Calculated properties

Crystal & Space group & Case & Theory & Remark & Result & lab value \\
\hline
Si & Ia-3 & at 4 GPa & DFT-PBEsol & - & volume 17 Å³/atom & Si (Ia-3) at ambient pressure: volume = 18.26 Å³/atom (diffraction) \\
Hg$_4$Zn$_2$Se$_5$Te & P3m1, no. 156 & (10$\bar{1}$0) biaxial strain, ε = +1% & DFT-r2SCAN & - & volume 28 Å³/atom & - \\
SnPb$_3$S$_3$Se & R3m, no. 160 & - & DFT-r2SCAN & without LO-TO splitting & highest-frequency Γ mode without LO–TO splitting 232 cm⁻¹ & - \\
Al$_2$B$_4$As$_3$Sb$_3$ & P3m1, no. 156 & - & DFT-PBEsol & - & calculated direct gap E$_g$,dir 0.379 eV & - \\